InS, nanosheet, two monolayers stacked with a 180° twist, sulfur over hollow sites by HSE06 hybrid DFT -> ionization energy 6.56 eV
Ba6PNBi2 in P-3m1, 1 + 1 superlattice by PBE+D4 -> V/N 38.6 A^3/atom
Ta2N in R-3m by DFT (PBEsol) -> formation energy -0.86 eV/atom; vs lab value: Ta2N (phase not stated): formation enthalpy -65 kcal/mol (298 K)
LaGaO3 in Pm-3m by SevenNet-l3i5 (machine-learned potential) -> V/N 12.0 A^3/atom; vs lab value: LaGaO3 (Pnma): volume 11.78 Å³/atom (diffraction)